Computed values

According to PBEsol+D3(BJ)+SOC, Zn2SSe in P3m1 has a calculated min. direct gap of 1.273 eV.

At the GW (G0W0@PBE) level, BiNaF2Br2 in P4mm (biaxially strained by +2% in the (001) plane) shows a calculated min. direct gap of 3.187 eV.

According to DFT-LDA, InGa3P4 in Cm (+3.6% biaxial strain in the (100) plane) has a calculated min. direct gap of 0.578 eV.

According to GW (G0W0@PBE), BaTiO3 in Amm2 (-3% biaxial strain in the (010) plane) has a calculated min. direct gap of 4.325 eV. In experiments on unstrained BaTiO3 (tetragonal, P4mm), the smallest direct gap is 3.13 eV (single crystal, 298 K, from k^2 extrapolation, optical absorption edge).

At the GFN1-xTB (tight binding) level, BP in P-6m2 (-2% biaxial strain in the (0001) plane) shows a calculated min. direct gap of 0.744 eV. Experiment gives BP (F-43m) a smallest direct gap of 4.25 eV (film, photo- and electroreflectance).

According to PBE0, InGaAs2 in P-4m2 (lattice parameters set to GaInP2 values) has a calculated min. direct gap of 2.125 eV. Measurements on Ga0.5In0.5As (alloy, F-43m) find a band gap of 0.72 eV (polycrystal, 300 K, direct, n = 5e16 to 2.5e18 cm-3, photoconductivity).

According to GW (G0W0@PBE), AlGaSb2 in P3m1 has a calculated min. direct gap of 0.851 eV.

At the WC level, Na2TaNbO6 in P4/mmm shows a calculated min. direct gap of 2.043 eV.

According to GW (G0W0@PBE), AlN (ε_[11-20] = +3.6%, uniaxial) has a calculated min. direct gap of 5.191 eV. Experimentally, unstrained AlN (wurtzite, P63mc) has a band gap of 6.2 eV (298 K).

According to PBE+D3(BJ), AlGaN2 in P3m1 (biaxially strained by +3% in the (0001) plane, cell otherwise fixed) has a calculated min. direct gap of 2.453 eV.

According to PBE+D3, Al2GaIn3N6 in Cm (biaxially strained by +2% in the (100) plane, cell otherwise fixed) has a calculated min. direct gap of 0.730 eV.

At the GFN1-xTB (tight binding) level, WMoSSe3 in P3m1 (-2.25% biaxial strain in the (0001) plane, other dimensions held) shows a calculated min. direct gap of 1.741 eV.

According to DFT-LDA, CaFCl in P6_3/mmc (biaxially strained by +2% in the (11-20) plane) has a calculated min. direct gap of 5.164 eV.

At the DFT (PBE) level, AlCd2AgS4 in Pmn2_1 shows a calculated min. direct gap of 1.497 eV.

According to hybrid DFT (HSE06), CuAu-ordered AlGaAs2 in P-4m2 (-0.5% uniaxial strain along [100]) has a calculated min. direct gap of 2.061 eV.

According to rev-vdW-DF2, GeS in P6_3mc has a calculated min. direct gap of 1.376 eV. In the lab, GeS (Pnma) shows a smallest direct gap of 1.6 eV (single crystal, room-temperature absorption).

According to DFT (PBEsol), AlInN2 in P3m1 (ε_[1-100] = +2.25%, uniaxial) has a calculated min. direct gap of 0.872 eV. Experiment gives Al0.5In0.5N (alloy, wurtzite, P63mc) an optical gap of 2.56 eV (film, sputtered on sapphire, degenerate n-type 10^20-10^21 cm-3, Burstein-Moss shifted).

At the HSE06@PBE level, MgSrO2 in R-3m shows a calculated min. direct gap of 5.590 eV.

At the HSE06@PBE level, AlPO4 in I-4 (biaxially strained by +2% in the (001) plane) shows a calculated min. direct gap of 7.560 eV.

According to HSE03, NbCuO3 in R-3c has a calculated min. direct gap of 1.129 eV. Experimentally, NbCuO3 (C2/m) has a smallest direct gap of 2.09 eV (powder, diffuse reflectance).

At the HSE06+D3(BJ) level, NaCl-type MgSe shows a calculated min. direct gap of 3.626 eV. Experiment gives MgSe (zincblende, F-43m) a band gap of 4.0 eV.

According to HSE06@PBE, AuNaCs2Cl6 in I4/mmm (biaxially strained by +1.2% in the (110) plane) has a calculated min. direct gap of 2.281 eV.

At the optB88-vdW level, 3R-MoSSe in R3m (-2% biaxial strain in the (0001) plane) shows a calculated min. direct gap of 1.866 eV.

At the DFT-LDA level, 24R-SiC (ε_[0001] = +0.75%, uniaxial) shows a calculated min. direct gap of 2.777 eV. Measurements on unstrained SiC (cubic, F-43m) find a smallest direct gap of 6.0 eV (300 K).

According to hybrid DFT (HSE06), AlTaO4 in Pc (on the lattice of ScTaO4) has a calculated min. direct gap of 4.542 eV.

According to HSE06@PBE, WO3 in Pm-3m (biaxially strained by +0.8% in the (001) plane) has a calculated min. direct gap of 3.160 eV. When unstrained WO3 (P21/c) is measured, the smallest direct gap is 3.5 eV (direct optical gap, photoelectrochemical).

At the revPBE level, Zn2MgS2Se in P3m1 (biaxially strained by -1.5% in the (0001) plane) shows a calculated min. direct gap of 1.640 eV.

At the DFT-LDA level, ZnCdSe2 in R3m shows a calculated min. direct gap of 0.551 eV. Experimentally, ZnCdSe2 (alloy, F-43m) has a band gap of 2.1 eV (experimental value quoted from Adachi's 2009 compilation).

At the hybrid DFT (HSE06) level, ZrHfSn2O6 in P4/mmm shows a calculated min. direct gap of 2.693 eV.

At the DFT (PBEsol) level, a two-dimensional crystal of PtSnSe2S2 (biaxial strain ε∥ = +3%) shows a calculated min. direct gap of 1.278 eV.

At the r²SCAN+rVV10 level, SnBi2MgO6 in Cm shows a calculated min. direct gap of 3.531 eV.

At the DFT (r2SCAN) level, SrCaAsI in Pmm2 (+1% biaxial strain in the (001) plane, other dimensions held) shows a calculated min. direct gap of 1.412 eV.